DFT results

ordered NaMg0.5Cd0.5 (P63/mmc) by DFT-PBE (remark: without LO-TO splitting) -> top optical phonon 228 cm⁻¹
ordered W0.25Mo0.75 (Cmmm) by DFT-PBEsol (remark: without LO-TO splitting) -> top optical phonon 263 cm⁻¹
ordered Ga0.5Al0.5P (R3m) by DFT-PBE (remark: without LO-TO splitting) -> top optical phonon 444 cm⁻¹
ordered Sn0.5Si0.5O2 (P-6m2) by rigid-ion Morse (force field) (remark: without LO-TO splitting) -> top optical phonon 1046 cm⁻¹
Zn4P3 (R-3m) by DFT (LDA) (remark: without LO-TO splitting) -> top optical phonon 237 cm⁻¹
InTaN2F2 (P-4m2) by SevenNet-0 (machine-learned potential) (remark: without LO-TO splitting) -> top optical phonon 618 cm⁻¹
Ba2BiTaO6 (I4/m) by PET-OMAD-S (machine-learned potential) (remark: without LO-TO splitting) -> top optical phonon 750 cm⁻¹
ordered GaTe0.5Se0.5 (R3m) by PBE+D3(BJ) (remark: without LO-TO splitting) -> top optical phonon 288 cm⁻¹
α-TiNBr (Pmmn) by MACE-MPA-0+D3(BJ) (machine-learned potential) (remark: without LO-TO splitting) -> top optical phonon 586 cm⁻¹
trigonal Te, -1.5% biaxial strain in the (10-10) plane by DFT-PBEsol (remark: without LO-TO splitting) -> top optical phonon 136 cm⁻¹ [lab value: unstrained Te (crystalline tellurium, P3121): highest zone-centre phonon 142 cm⁻¹ (Raman scattering)]
SnCSi6 (R3m) by GFN1-xTB (tight binding) (remark: without LO-TO splitting) -> top optical phonon 503 cm⁻¹
RuNi2Ga (Fm-3m) by MACE-MPA-0 (machine-learned potential) (remark: without LO-TO splitting) -> top optical phonon 186 cm⁻¹
AuAgCu2 (P4/mmm) by PET-OMAD-S (machine-learned potential) (remark: without LO-TO splitting) -> top optical phonon 207 cm⁻¹
SnSi2C3 (Imm2) by PET-MAD-S 1.6 (machine-learned potential) (remark: without LO-TO splitting) -> top optical phonon 809 cm⁻¹
Mg2AsBr (R3m) by DFT-PBE (remark: without LO-TO splitting) -> top optical phonon 332 cm⁻¹
ordered PtCd0.5Zn0.5 (P4/mmm) by PW91 (remark: without LO-TO splitting) -> top optical phonon 196 cm⁻¹
MnFe4 (I4/mmm) by MEAM (force field) (remark: doubtful: it relaxed to a cell whose proportions differ from the given one's by over 8%; without LO-TO splitting) -> top optical phonon 229 cm⁻¹
ZrHfO4 (P-4m2), +1% biaxial strain in the (001) plane by PET-MAD-S 1.6 (machine-learned potential) (remark: without LO-TO splitting) -> top optical phonon 648 cm⁻¹
ordered Nb0.5Ta0.5C (R-3m) by PET-OMAD-S (machine-learned potential) (remark: without LO-TO splitting) -> top optical phonon 680 cm⁻¹
Cs2LiSbI6 (Fm-3m), at 6 GPa by PET-OMAD-S (machine-learned potential) (remark: without LO-TO splitting) -> top optical phonon 353 cm⁻¹
WS3 (Pm-3m), -2.4% biaxial strain in the (111) plane by PET-OMAD-S (machine-learned potential) (remark: without LO-TO splitting) -> top optical phonon 430 cm⁻¹
matlockite-type BaHCl by RPBE (remark: without LO-TO splitting) -> top optical phonon 832 cm⁻¹
Co3Pt2Pd (P4/mmm) by SevenNet-l3i5 (machine-learned potential) (remark: without LO-TO splitting) -> top optical phonon 267 cm⁻¹
In2GaP2Sb (P3m1) by DFT (LDA) (remark: without LO-TO splitting) -> top optical phonon 352 cm⁻¹
Pb2BiTaO6 (P4/mmm) by MACE-MPA-0 (machine-learned potential) (remark: without LO-TO splitting) -> top optical phonon 759 cm⁻¹
Fe5Pt2Ni4Ag (Pmm2) by EAM (force field) (remark: without LO-TO splitting) -> top optical phonon 280 cm⁻¹
CuGaS2 (P4/mmm), -1.6% uniaxial strain along [001] by PBE+D3(BJ) (remark: without LO-TO splitting) -> top optical phonon 358 cm⁻¹ [lab value: unstrained CuGaS2 (chalcopyrite, I-42d): highest zone-centre phonon 372 cm⁻¹ (Raman spectroscopy)]
NaCl-type InTe, -1.2% biaxial strain in the (001) plane by DFT-PBEsol (remark: without LO-TO splitting) -> top optical phonon 102 cm⁻¹
Y2CdSe4 (P3m1), at 0.5 GPa by DFT-PBEsol (remark: without LO-TO splitting) -> top optical phonon 317 cm⁻¹
ordered AlP0.25As0.75 (Cm) by GFN1-xTB (tight binding) (remark: without LO-TO splitting) -> top optical phonon 402 cm⁻¹
CoCu2 (C2/m) by EAM (force field) (remark: without LO-TO splitting) -> top optical phonon 293 cm⁻¹
zinc-blende CdTe (F-43m), +3.6% uniaxial strain along [001] by PET-OMat-S+D3(BJ) (machine-learned potential) (remark: without LO-TO splitting) -> top optical phonon 142 cm⁻¹ [lab value: unstrained CdTe (F-43m): highest zone-centre phonon 141 cm⁻¹ (Raman scattering)]